BeMgS2 (space group I-42d, #122) | DFT-HSE06 | volume: 18 Å³ per atom
Bi2Se (space group P-3m1, #164) | r2SCAN+rVV10 | volume: 31 Å³ per atom
BaY2Se4 (space group Pnma) | DFT-r2SCAN | volume: 29 Å³ per atom
Hg2I6Pb (space group C2/c, #15) | r2SCAN+rVV10 | volume: 41 Å³ per atom
titanium(IV) selenide (space group R-3m, #166), ISPIN = 1 | r2SCAN+rVV10 | volume: 23 Å³ per atom [expt.: TiSe2 (P-3m1): volume = 21.80 Å³/atom (diffraction)]
Ba2Cu2O3 (space group C2/m, #12) | r2SCANh | volume: 21 Å³ per atom
caesium cadmium nitrite (space group R3, #146) | r2SCAN+rVV10 | volume: 14 Å³ per atom [expt.: volume = 14.77 Å³/atom (diffraction)]
CdNaTbTe3 (space group Cmcm, #63) | r2SCAN+rVV10 | volume: 31 Å³ per atom
Ga2O5Sr2 (space group Pbca, #61) | r2SCAN+rVV10 | volume: 14 Å³ per atom
GeNSc3 (space group P4/mbm, #127) | DFT-r2SCAN | volume: 17 Å³ per atom
Au2HgPd8 (space group C2/m, #12) | DFT-r2SCAN | volume: 16 Å³ per atom
PtSe16W7 (space group P1, #1) | r2SCAN+rVV10 | volume: 21 Å³ per atom
CdI2-type hafnium(IV) selenide | r2SCAN+rVV10 | volume: 25 Å³ per atom
Li2Se2Zn (space group P3m1, #156) | r2SCAN+rVV10 | volume: 19 Å³ per atom
FeO6TaTi (space group P42nm, #102) | r2SCAN+U | volume: 11 Å³ per atom
Tl3VO4 (space group Imm2) | r2SCAN+rVV10 | volume: 19 Å³ per atom
AgHf8Mg15O32 (space group Cm, #8) | DFT-r2SCAN | volume: 13 Å³ per atom
COSr (space group I4mm, #107) | DFT-r2SCAN | volume: 16 Å³ per atom
Ba2AsO3N (space group Pnma) | DFT-r2SCAN | volume: 17 Å³ per atom
HfTiN2 (space group P4/mmm) | DFT-r2SCAN | volume: 11 Å³ per atom
Zr2IrZn (space group P21/m) | DFT-r2SCAN | volume: 19 Å³ per atom
ZrBr (space group R-3m) | r2SCAN+D4 | volume: 26 Å³ per atom [expt.: volume = 24.86 Å³/atom (diffraction)]
lanthanum orthotantalate (space group Cmc21, #36) | DFT-r2SCAN | volume: 14 Å³ per atom [expt.: volume = 13.72 Å³/atom (diffraction)]
yttrium disulfide (space group C2/m, #12) | DFT-r2SCAN | volume: 23 Å³ per atom